Calculated properties

Task: estimate the the study of a defect in HSE06 (on r²SCAN+rVV10's structures) result for Cl at the S position in thiogallate-type CdAl2S4.
Answer: chlorine donor binding energy below the conduction band edge with the HSE06 hybrid functional 0.68 eV, E_A − E_VBM of the defect (HSE06) 3.34 eV and HSE06 trap depth of the deepest defect level, relative to the nearest band edge 0.68 eV

Task: estimate the r²SCAN+rVV10 result for ZrTi4WO13 (space group C2/m).
Answer: bulk modulus B 130 GPa

Q: What does r²SCAN give for Ba3ZnO (space group I4/mcm)?
A: The mass density is 5.11 g/cm3, the energy relative to the most stable decomposition products is 31 meV/atom, the crystal binding energy relative to isolated atoms is 3.25 eV per atom and the electronic density of states at the Fermi level N(E_F) is 0.61 per eV per atom.

Task: estimate the r²SCAN result for Ni2Cu2Al3Si (space group Pn-3m).
Answer: bulk modulus B 164 GPa

Task: estimate the r²SCAN+rVV10 result for beta-Y2Si2O7.
Answer: total magnetic moment per atom 0.00 μ_B/atom

Task: estimate the r²SCAN result for Sr2La2Cu3O10 (space group I4/mmm).
Answer: G 86 GPa and Young's modulus 218 GPa

Task: estimate the r²SCAN result for La4Sc4PS10Cl (space group P1).
Answer: formation enthalpy -2.31 eV per atom

Task: estimate the r²SCAN+rVV10 result for LiAl3As2S2 (space group Pmc2_1).
Answer: computed band-gap energy 2.25 eV

Q: What does r²SCAN give for Ta8CuAu3 (space group Pmmm)?
A: The formation enthalpy is -0.08 eV per atom.

Task: estimate the r²SCAN result for SrLaGaSnO6 (space group P2_1).
Answer: bulk modulus B 171 GPa

Q: What does r²SCAN give for Co2Rh (space group Cmcm)?
A: The mass density is 10.20 g/cm3, the energy relative to the most stable decomposition products is 34 meV/atom, the crystal binding energy relative to isolated atoms is 4.95 eV per atom and the electronic density of states at the Fermi level N(E_F) is 0.79 per eV per atom.

Task: estimate the r²SCAN result for the (100) surface of LiTi2TaN4 (space group Pmma).
Answer: surface energy γ 1.27 J/m²

Task: estimate the r²SCAN result for cubic SrF2 (space group Fm-3m).
Answer: cell volume per atom 16.2 Å3/atom
Experimentally, it has a volume of 15.54 Å³/atom (diffraction).

Task: estimate the r²SCAN+rVV10 result for Ba2BeSiO2N2 (space group Cmc21).
Answer: G 44 GPa and Young's modulus 116 GPa

Task: estimate the r²SCAN+rVV10 result for BaTa18Mo16As4 (space group P4/mmm).
Answer: total magnetic moment per atom 0.00 μ_B/atom

Q: What does r²SCAN+U give for La8Ni3CoO16 (space group Pmma)?
A: The total magnetic moment per atom is 0.00 μ_B/atom.

Q: What does r²SCAN+rVV10 give for TlCrReO8 (space group P-3)?
A: The cell volume per atom is 16.0 Å3/atom.

Q: What does HSE give for Zn3(BO3)2 (space group R-3c)?
A: The computed band-gap energy is 3.90 eV.

Q: What does HSE give for ReO3-type ScF3?
A: The cell volume per atom is 16.4 Å3/atom.
Measurements on ScF3 (Pm-3m) find a volume of 16.15 Å³/atom (300 K, diffraction).

Task: estimate the r²SCAN result for Sc3InS6 (space group R3).
Answer: mass density 3.42 g/cm3, energy relative to the most stable decomposition products 45 meV/atom and crystal binding energy relative to isolated atoms 5.02 eV per atom

Q: What does r²SCAN+rVV10 give for the (100) LiCuAl2Te4 surface (space group I-4)?
A: The surface energy γ is 0.59 J/m².

Task: estimate the r²SCAN result for Sc24Mg8B32F3 (space group P3m1).
Answer: formation enthalpy -0.87 eV per atom

Q: What does r²SCAN+rVV10 give for a neutral Te vacancy in NaSr4GaAs2Te3 (space group Cccm)?
A: The net moment change per monovacancy (ΔM_vac) is 0.00 μ_B.

Q: What does GGA-PBEsol give for β-Ta (space group P4_2/mnm)?
A: The bulk modulus B is 207 GPa.
Experiment gives Ta (phase not stated) a bulk modulus of 200 GPa (measurement temperature between 1 and 300 K).

Q: What does r²SCAN give for MnRhP (space group P-62m)?
A: The largest atomic magnetic moment is 3.66 μ_B, the μ_0M_s is 0.00 T, the magnitude of the spin polarisation of the Fermi-level density of states is 0.00 % and the E(lowest non-FM order) − E(FM) is -8 meV per magnetic atom.
Experimentally, it has a saturation moment per atom of 1 μB (Fe2P type).

Q: What does HSE give for SiO(SO4) (space group C2/c)?
A: The electron complexity factor (HSE06) is 1, the HSE06 electron effective mass along the lightest direction is 0.56 m₀, the HSE06 electron effective mass along the heaviest direction is 0.61 m₀, the min[E_CB2(k) − E_CB1(k)] for k near the CBM (HSE06) is 1.41 eV, the assured HSE06 conduction-band complexity factor is 1 and the assured m*_DOS,e (HSE06) is 0.57 m₀.

Q: What does r²SCAN give for the (111) SrTaO3 surface (space group Pnma)?
A: The surface energy γ is 1.25 J/m².

Task: estimate the r²SCAN+rVV10 result for the (111) Tl6HgMoP8O16F16 surface (space group C2/m) (remark: perhaps lowered by a distortion).
Answer: surface energy γ 0.22 J/m²

Task: estimate the r²SCAN+rVV10 result for K2Na4Ca18O21 (space group P-3m1).
Answer: computed band-gap energy 0.00 eV

Task: estimate the r²SCAN+rVV10 result for the (10-2) MoCd7As15Se surface (space group P1) (remark: perhaps lowered by a distortion).
Answer: surface energy γ 0.55 J/m²

Q: What does r²SCAN give for the (010) Sc5Os4Ga surface (space group Cmmm)?
A: The surface energy γ is 1.70 J/m².

Task: estimate the r²SCAN result for HfTiO4 (space group I4_1/amd).
Answer: mass density 6.62 g/cm3, energy relative to the most stable decomposition products 108 meV/atom and crystal binding energy relative to isolated atoms 7.19 eV per atom
Measurements on HfTiO4 (Pbcn) find a density of 7.21 g/cm³.